In the lab, bulk GeO2 (rutile, P42/mnm) shows a band gap of 4.68 eV (10 K, optical absorption). Within GLLB-SC, a (1 0 1)-oriented surface of tetragonal germanium dioxide (film thickness 7.2 Å) is found to have a computed band gap of 3.25 eV.
Measurements on CdTe (P63mc) find a band gap of 1.47 eV (film, UV-Vis absorption). Within LDA, a (11-20)-oriented surface of wurtzite cadmium telluride (space group P63mc) (film thickness 11.5 Å) is found to have a computed band gap of 1.51 eV.
As measured, bulk Ni3Sn (P63/mmc) has a band gap of 0 eV (metallic, no gap). A (0001)-oriented surface of hexagonal Ni3Sn (film thickness 6.4 Å) was studied in PBEsol, where its computed band gap equals 0.00 eV.
Measurements on CdSnO3 (R-3) find a band gap of 3.07 eV (ilmenite). ilmenite cadmium metastannate was studied in WC, where its computed band gap equals 0.99 eV.